Calculated properties

## HfSe (P4/nmm)
r2SCAN results
density: 10.51 g/cm³
signed distance to the hull of all other phases (positive above): 153 meV atom⁻¹
atomization energy per atom: 5.62 eV atom⁻¹
density of states at the Fermi level: 0.53 per eV per atom

## Mo₄N₃(20-21) surface (P6₃/mmc)
r2SCAN results
workfunction: 4.8 eV

## La4NiSi5O18 (Pm)
r2SCAN results
net magnetic moment μ: 0.1 Bohr magnetons per atom

## β-ZrI₂
the study of doping limits (r²SCAN+rVV10, against HSE06's band edges) results
n-type Fermi-level pinning position below the conduction band edge: -0.725 eV

## Eu(100) surface (Cmme)
r²SCAN+rVV10 results
γ_surf: 0.6 J m⁻²

## Zn₂SnSiP₄ (I-4), Ag dopant on a Zn site
r²SCAN, against HSE06's band edges results
acceptor ionization energy: 0.57 eV
ionisation energy of the defect's deepest level with respect to the closer band edge: 0.57 eV

## Be₂Si₂AsP₃ (C2)
r2SCAN results
ion-clamped dielectric constant (r²SCAN): 8.93

## Ti₃Co₄Ga (R-3m)
r2SCAN results
elongation of the equilibrium morphology: 1
flatness of the Wulff construction: 1.02
mean specific surface energy of the Wulff polyhedron: 2.46 J m⁻²
energy of formation for a particle 5 nanometres in size: -0.214 eV atom⁻¹
sphericity (Wulff construction): 0.95

## Hf₃ZrC₄(100) surface (Pm-3m)
RPBE results
RPBE adsorption energy of O: 0.054 eV

## WO₃ (P2₁/c)
the study of doping limits (r²SCAN, against HSE06's band edges) results
n-type Fermi-level pinning position below the conduction band edge: -0.84 eV
p-type Fermi level limit above Ev: 1.58 eV

## A15 Nb₃Si
PBEsol results
volume: 16 Å3/atom
measured: Nb3Si (Pm-3m): volume = 18.79 Å³/atom (diffraction)

## Fe₈Co₂Ga(40-1) surface (C2/m)
r2SCAN results
workfunction: 4.0 eV